Simulation summary

* Cu4MnTe4 [I-42m]: SevenNet-0 (machine-learned potential) V/N 23.9 Å^3/atom
* Zr2AuGa3 [R-3m], -1.2% equibiaxial strain in (11-20): PET-MAD-S 1.6 (machine-learned potential) V/N 17.0 Å^3/atom
* MgLa3O [Pmmm]: HISS V/N 27.9 Å^3/atom
* Sr2Cu2MgO2Se2 [I4/mmm], at 4 GPa: hybrid DFT (HSE06) V/N 16.1 Å^3/atom
* Cu4Rh2NiAl7 [C2/m]: hybrid DFT (HSE06) V/N 13.0 Å^3/atom
* Ta2Ru5Co [P4/mmm], +3% equibiaxial strain in (100): PET-OMat-S (machine-learned potential) V/N 14.7 Å^3/atom
* Sc2TiSbO6 [R3]: DFT (r2SCAN) V/N 12.4 Å^3/atom
* CdGePSb [I212121]: PET-OMat-S (machine-learned potential) V/N 27.7 Å^3/atom
* K2VCl3F [Immm], AFM stacking of FM (001) layers: DFT (PBEsol) V/N 22.5 Å^3/atom
* La6InGe2 [P-62m]: DFT (PBEsol) V/N 29.3 Å^3/atom
* Ge5SSe5Te4 [P3m1]: rev-vdW-DF2 V/N 24.2 Å^3/atom
* In2Al2SbAs3 [Cmmm]: rMS-RPBEl V/N 22.1 Å^3/atom
* SrTaH7 [P21/m], at 6 GPa: DFT (r2SCAN) V/N 9.0 Å^3/atom
* Sr2TeI2 [R-3m]: r2SCAN+rVV10 V/N 42.1 Å^3/atom
* KPtH3 [P63/mmc]: hybrid DFT (HSE06) V/N 15.2 Å^3/atom
* Ca8Cu [Fm-3m]: DFT (PBEsol) V/N 37.7 Å^3/atom
* V2Pd3 [I4/mmm], [110] axis strained uniaxially by -1.5%: DFT (r2SCAN) V/N 14.1 Å^3/atom
* cubic perovskite barium titanate, -0.8% equibiaxial strain in (001): DFT (PBEsol) V/N 12.5 Å^3/atom; vs experimental value: unstrained BaTiO3 (Pm-3m): volume 12.87 Å³/atom (diffraction)
* Ti5Cu6Al [Immm], +1.6% equibiaxial strain in (010): CHGNet 0.3.0 (machine-learned potential) V/N 14.3 Å^3/atom
* W2MoGa2 [P4/mbm]: DFT (PBEsol) V/N 15.1 Å^3/atom
* MnPd8 [I4/mmm], ferromagnetic: DFT (r2SCAN) (remark: doubtful) V/N 14.9 Å^3/atom
* manganese monogermanide [Pm-3m]: r2SCAN-L V/N 12.5 Å^3/atom
* trirutile lithium hexafluorotitanate, at 3 GPa: DFT (PBEsol) V/N 10.1 Å^3/atom; vs experimental value: Li2TiF6 (P42/mnm) at ambient pressure: volume 10.64 Å³/atom (diffraction)
* Cd4Hf3SnO12 [P-1], -3% uniaxial strain along [001]: DFT (r2SCAN) V/N 12.2 Å^3/atom